Simulation summary

[HSE06] orthorhombic Zr2Zn3Ga in Pmm2: volume = 17.3 A^3/atom
[PBEsol] WB2 in R-3m: volume = 9.5 A^3/atom [measured: WB2 (P6/mmm): volume = 8.03 Å³/atom (diffraction)]
[vdW-DF2] ScIr2In in P4/mmm: volume = 18.1 A^3/atom
[MACE-MPA-0 (machine-learned potential)] Ag4Cl3Br in I-42m, -0.75% uniaxial strain along [001]: volume = 29.0 A^3/atom
[PBEsol] orthorhombic CoIrGe2 in Pmn21: volume = 14.2 A^3/atom
[SevenNet-l3i5 (machine-learned potential)] hexagonal NbSiC2 in P63mc: volume = 12.4 A^3/atom
[PBEsol] tetragonal LaFe2Ge2 in I4/mmm: volume = 16.7 A^3/atom
[PBEsol] monoclinic MgGeSb2O8 in C2/m: volume = 12.5 A^3/atom